First-principles data

formula; symmetry; case; measured; method; result
cubic Laves phase NbCr2; -; uniaxially strained by +0.8% along [001]; unstrained NbCr2 (Fd-3m): volume = 14.13 Å³/atom (diffraction); LAK; volume 14.3 Å³ per atom
ordered TiP0.25Sb0.75; Cmmm; -; -; HSE06; volume 19.7 Å³ per atom
Al6Si5; R-3c; -; -; rev-vdW-DF2; theoretical smallest direct gap 0.933 eV
Mg6Ti2NbPb3; C2/m; -; -; vdW-DF-C09; density of states within about 0.4 eV of the Fermi level 0.709 states/eV per atom